DFT results

LaPtBe (P6₃/mmc) by DFT-r2SCAN -> V/N 20.5 A^3/atom
Ni3SiO5 (P-31m) by r2SCAN+U -> maximum local moment m_max 1.66 μ_B, μ_0M_s 0.00 T, energy gain of the FM state over the most stable alternative spin configuration -54.6 meV per magnetic atom
AlCr₂O₅ (C2/c) by DFT-PBE -> bulk modulus 201 GPa
NaIr₂Ge₂ (I4/mmm) by DFT-r2SCAN -> formation energy from the elements -0.40 eV/atom
MgInGaTe₄ (I4̄) by DD-r2SCANH with spin-orbit coupling -> calculated band gap 2.31 eV
BaTiO₃ (Cmc2₁) by DFT-r2SCAN -> V/N 13.0 A^3/atom; vs experiment: BaTiO3 (R3m): volume 12.84 Å³/atom (diffraction)
A15 Nb₃Ga by DFT-r2SCAN -> formation energy from the elements -0.24 eV/atom
CsUNbO₆ (P2₁/c) by r2SCAN+rVV10 -> V/N 18.4 A^3/atom; vs experiment: volume 18.50 Å³/atom (diffraction)
Tl₃AsSe₃ (R3m) by DFT-HSE06 -> calculated smallest direct band-gap energy Eg,dir 1.27 eV; vs experiment: band gap 1.3 eV
CaNi₂Al₂ (I4/mmm) by DFT-r2SCAN -> calculated band gap 0.00 eV
Ba₃VO₃(BO₃) (P1̄) by r2SCAN+U -> maximum local moment m_max 1.29 μ_B, μ_0M_s 0.00 T, energy gain of the FM state over the most stable alternative spin configuration -186 meV per magnetic atom
Na₂Mg₃Cl₈ (R3̄m), no spin by r2SCAN+rVV10 -> calculated smallest direct band-gap energy Eg,dir 6.03 eV